When BiSeO [No. 139] (at 2 gigapascals) is calculated with DFT-HSE06, the calculated smallest direct gap is 1.320 eV.
When In2TaNbO8 [P2] (+0.75% biaxial strain in the (010) plane) is calculated with DFT-HSE06, the calculated smallest direct gap is 5.117 eV.
When magnesium lead tin selenide (MgPb₃Sn₂Se₆) [No. 156] (+3.6% shear, axes [11-20] and [1-100]) is calculated with DFT-HSE06 (remark: doubtful: the cell's symmetry or starting geometry may have kept it from a lower structure), the calculated smallest direct gap is 0.368 eV.
We ran DFT-HSE06 on HgPAs [No. 160] and found that its calculated smallest direct gap is 1.520 eV.
We ran DFT-HSE06 on half-Heusler PtTiGe [No. 216] (+3% (110) biaxial strain, out-of-plane dimension fixed) and found that its calculated smallest direct gap is 2.296 eV.
We ran DD-RSH-CAM on SrCsCO₃F [No. 187] (biaxially strained by +1.5% in the (11-20) plane) and found that its calculated smallest direct gap is 9.022 eV.
We ran DFT-HSE06 on alarsite (aluminum arsenate) and found that its calculated smallest direct gap is 6.349 eV.
When SnAgBaNaSe₄ [No. 82] is calculated with DFT-HSE06, the calculated smallest direct gap is 2.150 eV and the hole mass (harmonic mean over directions) is 0.785 m_e.
When potassium sodium phosphide (KNa₂P) [No. 160] is calculated with r2SCAN50, the calculated smallest direct gap is 2.496 eV.
When BaSbO₃ [No. 148] (biaxially strained by -1.5% in the (11-20) plane) is calculated with evGW@r2SCAN, the calculated smallest direct gap is 3.169 eV. When unstrained BaSbO3 (breathing-distorted cubic perovskite, Fm-3m) is measured, the smallest direct gap is 2.54 eV (powder, 300 K, diffuse reflectance spectroscopy).
When scandium indium yttrium nitride (Sc₂In₂YN₅) [No. 160] is calculated with PBEsol0, the calculated smallest direct gap is 3.476 eV, the shear modulus (Hill average) is 122.3 GPa, the Young's modulus (Hill average) is 306.8 GPa, the elastic constant C11 is 405.0 GPa, the elastic constant C12 is 123.4 GPa and the elastic constant C13 is 105.7 GPa.
We ran HISS on ordered Mg₀.₆Zn₀.₄Se [No. 119] (under uniaxial strain of +1% in the [110] direction) and found that its calculated smallest direct gap is 3.409 eV.